When the (100) face of orthorhombic NbO4V (space group No. 44) (7.9 Å slab) is calculated with PBEsol, the γ_surf is 0.57 J m-2.
We ran PBE+D3(BJ) on the (010) face of orthorhombic ordered Mg0.25Cd0.75O (space group No. 38) (13.0 Å slab) and found that its IP is 5.53 eV.
When an As substitutional on Ge (next to 2 Pb and 2 Si) in orthorhombic Ge3PbSi2 (space group No. 44) (16.7% As substitution) is calculated with PBEsol, the lattice parameter a is 4.032 angstrom, the b-axis lattice constant is 12.26 angstrom, the cell length c is 5.880 angstrom, the average distance from the dopant site to its 4 nearest neighbors is 2.586 angstrom and the relative change in volume per atom is 0.518 %.
We ran r2SCAN+rVV10 on a neutral missing W atom in orthorhombic CMoW (space group No. 18) (24 atoms per supercell, pure elements as reference) and found that its ΔEf is 2.29 eV.
When the (0001) face of hcp Ti (13.9 Å slab) is calculated with SCAN, the N(E) within ~0.2 eV of EF is 1.371 states/eV per atom.
We ran HSE06@PBE on the (001) face of orthorhombic Al2O5Si (space group No. 63) (13.6 Å slab) and found that its calculated band gap Eg is 6.85 eV. Measurements on bulk Al2O5Si (Pnma) find a band gap of 9.1 eV (single crystal, XPS valence edge plus core-level electron energy loss onset).
We ran PBEsol on a neutral Se vacancy (next to 1 Hf and 2 Zr) in a sheet of HfZrTaSe6 (27-atom cell) and found that its distance between the outermost atomic planes is 3.459 angstrom, its average outward relaxation of the first-neighbor shell around the defect is 0.358 angstrom and its maximum host-atom displacement is 0.448 angstrom.
We ran PBE on a Ga substitutional on Si (next to 1 Ge and 3 Si) in monoclinic ordered Si0.5Ge0.5 (space group No. 11) (biaxially strained by -1.2% in the (001) plane ({110} in cubic notation), 6.25% replaced by gallium) and found that its lattice parameter a is 5.532 angstrom, its b-axis lattice constant is 3.925 angstrom, its cell length c is 8.016 angstrom, its average distance from the dopant site to its 4 nearest neighbors is 2.424 angstrom and its relative change in volume per atom is 0.322 %.
We ran MACE-MPA-0 (machine-learned potential) on a neutral missing Te atom in rhombohedral O6TeZn3 (space group No. 146) (40 atoms per supercell, pure elements as reference) and found that its ΔEf is 10.33 eV.
When Se substituting for As in SrCu4As2 (space group R-3m) (1 in 8) is calculated with PET-MAD-S 1.6 (machine-learned potential), the energy of substitution is -0.24 eV.
When orthorhombic ordered Sr0.5Ca1.5ZnN2 (space group No. 38) is calculated with HSE06@PBE, the calculated band gap Eg is 1.81 eV.
When the (11-20) face of rhombohedral AsIMg2 (space group No. 160) (4.5 Å slab) is calculated with HSE06@PBE, the E_vac − E_CBM is 3.13 eV.
When NaH (space group Fm-3m) is calculated with LDA, the calculated max. energy gap near EF is 3.446 eV and the calculated energy gap between occupied and unoccupied states is 3.446 eV.
We ran PBE on the (11-20) face of trigonal PtSeTe (space group No. 156) (7.8 Å slab) and found that its work function is 4.94 eV.
When Al substituting for In (site 1 of 2) in InGa2N3 (space group Cm) (1 in 4) is calculated with PW91 (remark: doubtful: it includes the strain energy of another functional's geometry), the energy of substitution is -3.05 eV.
When orthorhombic Al2NbRu3 (space group No. 65) is calculated with PBE, the N(E) within ~0.2 eV of EF is 0.355 states/eV per atom.
When the (110) face of orthorhombic AlKO6Ti2 (space group No. 38) (4.3 Å slab) is calculated with PBEsol, the γ_surf is 0.60 J m-2.
We ran PBE on the (100) surface of ZnSiO3 (space group C2/m) (11.8 Å film) and found that its calculated minimum vertical band gap is 1.348 eV.
We ran r2SCAN on the (001) surface of KF (space group Fm-3m) (16.0 Å film) (remark: doubtful) and found that its calculated minimum vertical band gap is 6.082 eV. Measurements on bulk KF (Fm-3m) find a band gap of 10.8 eV.
When a sheet of rhombohedral Sb2SeTe2 (space group No. 160) (number of layers: 1) is calculated with LAK, the calculated minimum vertical band gap is 0.978 eV. Experimentally, bulk Sb2SeTe2 (alloy, R-3m) has a band gap of 0.38 eV (4.2 K, infrared transmission).
We ran PBEsol on tetragonal GeSiW (space group No. 107) and found that its N(E) within ~0.4 eV of EF is 0.189 states/eV per atom.
When the (010) surface of orthorhombic NiGe (space group Pnma) (5.2 Å film) is calculated with PBE, the N(E) within ~0.4 eV of EF is 0.571 states/eV per atom.
When a neutral missing Te atom (site 1 of 5) in trigonal AlCuSb2Te5 (space group No. 156) (36 atoms per supercell, pure elements as reference) is calculated with LDA (remark: doubtful: it includes the strain energy of another functional's geometry), the ΔEf is 2.45 eV.
When a sheet of monoclinic ReS4Ta (space group No. 6) (3L) is calculated with r2SCAN+rVV10 (remark: doubtful), the E_vac − E_CBM is 4.65 eV.
When a Hf substitutional on Zr (next to 2 Al, 3 Pb and 6 Zr) in hexagonal AlPbZr4 (space group No. 187) (site fraction 1/24) is calculated with PBEsol, the N(E) within ~0.4 eV of EF is 0.771 states/eV per atom.
We ran PBE on the (001) face of tetragonal γ-AlLiO2 (6.3 Å slab) and found that its calculated band gap Eg is 3.84 eV.
We ran PBEsol on a Si substitutional on Ga (site 2 of 3) in trigonal AsGa6N5 (space group No. 157) (site fraction 1/18) (remark: doubtful: it includes the strain energy of another functional's geometry) and found that its energy of substitution is 0.13 eV.
We ran PBE on a substitutional Hf dopant in α-Zr (2.78% Hf substitution) and found that its N(E) within ~0.4 eV of EF is 1.116 states/eV per atom.
We ran PBEsol on the (110) face of L10 CuNi (14.0 Å slab) and found that its work function is 5.00 eV.
When a sheet of monoclinic ordered BiSbSe0.5Te2.5 (space group No. 6) (number of layers: 1) is calculated with rVV10 (remark: doubtful), the IP is 5.25 eV.
We ran r2SCAN on a neutral missing B atom in AlB2-type B2Mo (24-atom supercell, B-rich conditions) and found that its ΔEf is -0.42 eV.
When a neutral H interstitial defect in monoclinic ordered SnGe0.5Si1.5N4 (space group No. 6) (28 atoms per supercell, pure elements as reference) is calculated with r2SCAN+rVV10 (remark: doubtful: it includes the strain energy of another functional's geometry), the ΔEf is 0.37 eV.